At the r2SCAN level, monoclinic Co4NiSi10 in C2/m, monoclinic (-2.4% [010] uniaxial strain) shows a volume of 12.5 Å³ per atom. According to LDA, monoclinic MoP2 in C2/m, monoclinic (under +2.25% shear between [010] and [001]) has a calculated band gap of 0.00 eV. As measured, unstrained MoP2 (orthorhombic Cmc21) has a band gap of 0 eV (metallic, no gap). At the r2SCAN level, In3AlP3As in Amm2 shows a density of states within about 0.2 eV of the Fermi level of 0.484 states/eV per atom. At the PBEsol level, Zn2GeSiN4 in Pc (+1.5% biaxial strain in the (001) plane) shows a mean electron effective mass of 0.25 electron masses. According to PBEsol, orthorhombic Si6Ta2Ti in C222, orthorhombic (-3% [010] uniaxial strain) has a longest distance from Ta to its first shell of neighbours of 2.753 Å and a mean transverse strain of 0.439 %. At the PET-OMAD-S (machine-learned potential) level, trigonal Te in P3121, trigonal (-2.25% [11-20] uniaxial strain) (remark: without LO-TO splitting) shows a highest zone-center phonon frequency of 121 cm⁻¹. Experimentally, unstrained Te (trigonal, P3121) has a highest zone-centre phonon of 140 cm⁻¹ (300 K, Raman scattering). According to PBE, Si2GeO6 in C222 (+1.6% uniaxial strain along [100], other dimensions held) has a mean distance to the nearest neighbour of 1.644 Å, a shortest distance from Ge to its first shell of neighbours of 1.750 Å and a longest distance from Ge to its first shell of neighbours of 1.750 Å. At the r²SCANh level, orthorhombic InN4ScY2 in Pmmm, orthorhombic (under +6.75% shear between [100] and [010]) shows a calculated band gap of 1.51 eV.